Calculated properties

## zinc-blende InAs (space group F-43m)
r2SCAN+rVV10 results
volume: 28 A^3/atom
measured: volume 27.79 Å³/atom (diffraction)

## FeSi5(P2O7)6 (space group P-1)
r2SCAN results
remark: the magnetic order is undecided
highest magnetic moment on any atom: 3.18 μ_B
magnetization: 0.07 T

## titanium mercury oxide (Ti6Hg2O3) (space group P-3m1, trigonal)
r2SCAN results
calculated VBM–CBM gap: 0.0 eV

## Ti2TaAu3C2 (space group R-3m), (0001) surface, slab: large
the study of adsorption in BEEF-vdW (on RPBE's structures) results
Bayesian error estimate σ for the adsorption energy of hydrogen (BEEF-vdW): 0.16 eV
BEEF-vdW ensemble spread in ΔE_ads(OH): 0.22 eV
BEEF-vdW ensemble uncertainty in the adsorption energy difference between H and OH: 0.26 eV

## titanium iron germanide (TiFeGe) (space group Pnma, orthorhombic)
r2SCAN results
highest magnetic moment on any atom: 2.48 μ_B
magnetization: 0.55 T
absolute spin polarisation at the Fermi level: 43 %
ferromagnetic stabilization energy relative to the lowest competing magnetic order: 44 meV per magnetic atom

## Al2Zr2S2F7 (space group I4/mmm, tetragonal)
r2SCAN results
formation energy: -3.3 eV atom⁻¹

## strontium copper phosphide (SrCuP) (space group P63/mmc, hexagonal)
r2SCAN+rVV10 results
modulus of elasticity in shear: 54 GPa
elastic modulus (E): 130 GPa

## TaPt2 intermetallic (space group Cmcm, orthorhombic), (001) surface plane
r2SCAN results
E_vac − EF: 4.9 eV

## NbPtAl (space group Imma), (103) surface
r2SCAN results
surface energy σ: 2.3 J m⁻²

## Ni2CuIn6 (space group I4/mmm), (103) surface, slab: large
RPBE results
remark: relaxed again to a volume 8% larger than its try's
RPBE adsorption energy of H: -0.04 eV
adsorption energy of CO calculated with the RPBE functional: -1.00 eV
E_ads(H) − E_ads(CO) (RPBE): 0.97 eV

## boron nitride (space group R3m, rhombohedral)
r2SCAN results
volume: 6 A^3/atom
measured: BN (F-43m): volume 5.91 Å³/atom (diffraction)

## calcium tantalum nitride (CaTa2N2) (space group R-3m, rhombohedral)
r2SCAN results
bulk modulus K: 220 GPa

## KCa4Ni4Ru8P12 (space group Cmmm, orthorhombic)
r2SCAN results
formation energy: -0.9 eV atom⁻¹

## Ba8Pd8O23 (space group P-1)
r2SCAN+U results
bulk modulus K: 72 GPa

## sodium yttrium fluoride (NaY2F7) (space group R-3m, rhombohedral)
HSE06 results
calculated minimum direct band gap: 9.39 eV

## MnFeAl2 intermetallic (space group I4/mmm, tetragonal), (110) surface plane
r2SCAN results
surface energy σ: 1.9 J m⁻²

## NaTaSi2P4 (space group R3m, rhombohedral)
r2SCAN results
ρ_calc: 4.26 g/cm3
E_coh: 4.43 eV atom⁻¹
DOS at the Fermi level: 0.196 per eV per atom

## Zn2PBr (space group Pna21, orthorhombic)
derived from HSE06, and from the study of doping limits (r2SCAN, against HSE06's band edges) results
doping-limit window width: 1.10 eV

## Cu3Ge2Nb2O12 (010) (space group C2/m, monoclinic)
r2SCAN+U results
surface energy σ: 1.0 J m⁻²

## CaMgSiS4 (space group Pnma, orthorhombic)
HSE06 results
calculated VBM–CBM gap: 4.3 eV

## copper scandium oxide (Cu2Sc2O5) (space group Pna21, orthorhombic), (110) surface plane
r2SCAN+U results
surface energy σ: 1.2 J m⁻²

## Sr2CaTeO6 (space group P21/c), (001) surface
r2SCAN results
surface energy σ: 1.2 J m⁻²

## LiPt8Cu15 intermetallic (space group Fmmm, orthorhombic), (113) surface plane
r2SCAN results
remark: on the LiPt4Cu7 side of (113), with the saddle 0.02 eV below the gas
r2SCAN activation energy for H2O dissociation from the gas phase: 0.00 eV

## strontium tin sulfide (SrSnS2) (space group R-3m, rhombohedral)
r2SCAN+rVV10 results
modulus of elasticity in shear: 32 GPa
elastic modulus (E): 80 GPa